Cs3CuF6 (P-1) was studied in r2SCAN+D3(BJ)-ATM, where its formation energy equals -2.58 eV/atom.
Within PBEsol, Al₃Cu₂Ba (P6/mmm) is found to have a second-order elastic constant C33 of 144.1 GPa, a second-order elastic constant C44 of 57.05 GPa, a directionally averaged bare plasma frequency of 4.813 eV, a bare in-plane plasma frequency ω_p,ab of 4.569 eV, a free-carrier plasma energy in the c direction of 5.266 eV and a directionally averaged resistivity–mean free path product of 14.89 10⁻¹⁶ Ω m².
Within r2SCAN, NbTaSr₂F₁₄ (Pm) ((001) biaxial strain, ε = -0.75%) is found to have an average volume per atom of 13.0 A^3/atom.
Within r2SCAN+rVV10, CoGe₂I₆ (C2/m) is found to have an average volume per atom of 34.1 A^3/atom.
Sn₂BeMgP₄ (I4̄) was studied in LDA, where its harmonic mean of the directional hole effective masses equals 0.226 m_e.
Within PBEsol, AlAgAu₂ (P4/mmm) is found to have a lowest Γ-point phonon frequency excluding acoustic modes (imaginary reported as negative) of 63.20 1/cm.
Experiment gives unstrained WF5 (C2/m) a highest zone-centre phonon of 751 cm⁻¹ (powder, 295 K, ATR infrared spectroscopy). WF₅ (tungsten pentafluoride) (C2/c) ((001) biaxial strain, ε = +1.2%) was studied in r2SCAN+rVV10 (remark: without LO-TO splitting), where its highest phonon wavenumber at q = 0 (without LO–TO splitting) equals 728 1/cm.
HgAs₂S₄ (C2/m) was studied in r2SCAN, where its theoretical energy gap equals 1.60 eV.
Within r2SCAN+rVV10+SOC, GaZn₂AuSr (I4mm) is found to have a D(E) averaged from about 0.2 eV below to about 0.2 eV above E_F of 0.455 states/eV per atom.
ordered NbSe₀.₇₅S₁.₂₅ (Cm) was studied in BEEF-vdW, where its formation energy equals -0.96 eV/atom.
In experiments on Ca2CdP2 (Cmc21), the optical gap is 1.98 eV (at an unstated temperature, by optical measurements). Within r2SCAN, Ca2CdP2 (P3m1) is found to have a theoretical lowest direct bandgap of 1.225 eV.
Within r2SCAN, AlTaZrC (P6₃mc) is found to have a room-temperature resistivity of 18.5 μΩ-cm.
SnCrO₂ (P6₃/mmc) was studied in HSE06, where its theoretical energy gap equals 0.00 eV.
BaSrSn2S4 (P2/m) was studied in HSE06, where its theoretical lowest direct bandgap equals 1.821 eV.
Cu₃Ti₅ (Im3̄m) was studied in PBEsol, where its formation energy equals 0.00 eV/atom.
CrVMoWC₂ (P4mm) (fixed NbMoVCrC₂ cell) was studied in HSEsol, where its theoretical energy gap equals 0.00 eV.
Within HSE06, SnPtRh₂ (P4/mmm) is found to have a theoretical energy gap of 0.00 eV.
Within r2SCAN, Y₂La₂O₄TeSe (Amm2) (remark: without LO-TO splitting) is found to have a highest phonon wavenumber at q = 0 (without LO–TO splitting) of 576 1/cm.
CoW (Pmma) was studied in r2SCAN (remark: without LO-TO splitting), where its highest phonon wavenumber at q = 0 (without LO–TO splitting) equals 267 1/cm.
Within optB88-vdW, TaNbRu3 (Cmcm) is found to have a formation energy of -0.17 eV/atom.
Within HSE06, HgZn₂CdSeTe₃ (Cm) ((001) biaxial strain, ε = -1%) is found to have a theoretical lowest direct bandgap of 1.125 eV, a ΔE vs. the undeformed cell of 1.038 meV/atom and an avg. in-plane stress (+ = tension) of -0.551 GPa.
Within PBEsol, Cd₃Hg₂S₄Se (R3m) (fixed Hg₂Zn₃S₄Se cell) (remark: without LO-TO splitting) is found to have a highest phonon wavenumber at q = 0 (without LO–TO splitting) of 359 1/cm.
Mo₂MgSi₂ (P4/mbm) was studied in HISS+SOC, where its D(E) averaged from about 0.2 eV below to about 0.2 eV above E_F equals 0.045 states/eV per atom.
As measured, unstrained ZnGeP2 (I-42d) has a volume of 20.05 Å³/atom (diffraction). Within r2SCAN, chalcopyrite ZnGeP2 (I-42d) (-1.5% biaxial strain in the (001) plane) is found to have an average volume per atom of 19.6 A^3/atom.